Computed values

r2SCAN predicts that Ga₄AuNi [No. 123] has a calculated energy gap of 0.00 eV.

In the lab, Hg3Tl2Te4 (C2/c) shows an optical gap of 0.9 eV (at an unstated temperature). r2SCAN+rVV10 predicts that Hg₃Tl₂Te₄ [No. 15] has a calculated energy gap of 0.96 eV.

r2SCAN predicts that Mn₄MoV₅ [No. 123] has a calculated energy gap of 0.00 eV.

r2SCAN gives InHf₄MgN₂ [No. 187] a calculated energy gap of 0.00 eV.